Simulation summary

We ran BEEF-vdW, with its ensemble's spread on orthorhombic GeS (space group Pnma) and found that its E_f is -0.30 eV atom⁻¹. Measurements on GeS (Pnma) find a formation enthalpy of -69 kJ/mol (298 K).
We ran B3LYP on marcasite-type FeSe2 (space group Pnnm, orthorhombic) and found that its E_f is -0.21 eV atom⁻¹. In experiments on it, the formation enthalpy is -109 kJ/mol (give or take 0.052, at 298 K).
We ran PBE+D3 on Zn2MoO4(TeO3) (space group P21, monoclinic) (remark: D3 may have made this false) and found that its E_f is -1.55 eV atom⁻¹.
When zinc-blende InSb (space group F-43m) is calculated with HSE06, corrected for spin-orbit coupling, the E_f is -0.23 eV atom⁻¹. Experimentally, it has a formation enthalpy of -30.5 kJ/mol.